Calculated properties

| formula | space group | case | method | remark | result | measured |
|---|---|---|---|---|---|---|
| A15 V$_{3}$Au | Pm$\bar{3}$n | (001)-plane biaxial strain: -2.4% | OFR2 | - | volume 14 Å³/atom | unstrained V3Au (Pm-3m): volume = 15.57 Å³/atom (diffraction) |
| Zr$_{2}$AuCu | P4/mmm | - | vdW-DF3-opt2 | - | computed band gap 0.0 eV | - |
| Zn$_{3}$Cd | Pm$\bar{3}$m | - | optB88-vdW | - | volume 17 Å³/atom | - |
| TaWV2S8 | Pmm2 | +2.4% biaxial strain in the (010) plane | rVV10 | without LO-TO splitting | top optical phonon 382 cm-1 | - |
| AgAuBr$_{2}$Cl$_{2}$ | P$\bar{1}$ | (001)-plane biaxial strain: -1.5% | PET-MAD-S 1.6+D3(BJ) (machine-learned potential) | without LO-TO splitting | top optical phonon 332 cm-1 | - |
| gallium arsenate (GaAsO$_{4}$) | C222$_{1}$ | - | vdW-DF2 | - | computed band gap 2.6 eV | - |
| Ti$_{6}$Nb$_{3}$NiPd$_{2}$ | Cmmm | - | DFT-LDA | - | computed band gap 0.0 eV | - |
| CsRbBr$_{4}$ | C2/m | - | PET-OMat-S+D3(BJ) (machine-learned potential) | - | energy of formation -1.5 eV/atom | - |
| InGa2Te2Se | Cm | +1.5% biaxial strain in the (001) plane | r2SCAN+D3(BJ) | - | lattice constant a 17.69 Å; lattice constant b 4.131 Å; lattice constant c 10.90 Å; density 5.202 g/cm³; mean distance to the nearest neighbour 2.569 Å; shortest distance from Se to its first shell of neighbours 2.461 Å | - |
| Ga$_{2}$CO | I$\bar{4}$2d | - | vdW-DF3-opt1 | - | mean electron mass 0.16 m_e | - |
| LaAg2Al2 | I4/mmm | - | PBEsol+SOC | - | volume 21 Å³/atom | - |
| SnGeSi | Imm2 | - | OFR2 | doubtful: it relaxed to a cell whose proportions differ from the given one's by over 8% | energy of formation 0.4 eV/atom | - |
| La2CdPbO4Br2 | Amm2 | - | GGA-PBEsol | - | mean electron mass 0.90 m_e | - |
| Au2MgZnAs2 | P-4m2 | - | HSE | - | computed band gap 0.0 eV | - |
| NaBa2AgBr6 | R3 | at 0.5 GPa | r²SCAN | - | volume 34 Å³/atom | - |
| wurtzite indium nitride | P6$_{3}$mc | +3.6% [1$\bar{1}$00]/[11$\bar{2}$0] shear strain | r²SCAN | - | mean distance to the nearest neighbour 2.161 Å; shortest distance from N to its first shell of neighbours 2.161 Å; longest distance from N to its first shell of neighbours 2.173 Å | - |
| Pb$_{5}$S$_{2}$Se$_{3}$ | I4/mmm | - | GGA-PBEsol | doubtful: the gap is so narrow that the bands may be inverted | mean electron mass 0.11 m_e | - |
| RhRu | Pm$\bar{3}$m | using the RhAl cell parameters | HSE12 | - | computed band gap 0.0 eV | - |
| Co$_{3}$Si | P6$_{3}$/mmc | ε_[0001] = -1.2%, uniaxial | r²SCAN | without LO-TO splitting | top optical phonon 391 cm-1 | - |
| RbLiTiF$_{6}$ | P312 | - | LAK | - | computed band gap 5.5 eV | - |
| δ-Al3Ni2 | P-3m1 | -1% uniaxial strain along [11-20] | MEAM (force field) | - | volume 14 Å³/atom | - |
| NbNi$_{2}$ | P6/mmm | - | MACE-MPA-0 (machine-learned potential) | - | energy of formation -0.2 eV/atom | - |
| rhombohedral NiPtIrSi3 | R3m, rhombohedral | with the lattice vectors of CoPtNiSi3 | PET-OMat-S (machine-learned potential) | - | lowest optical phonon at the zone centre (negative if imaginary) 98.50 cm⁻¹ | - |
| MgRuPdIn | F$\bar{4}$3m | - | TASK | - | density of states within about 0.2 eV of the Fermi level 0.376 states/eV per atom; mean Fermi velocity 6.305 10⁵ m/s | - |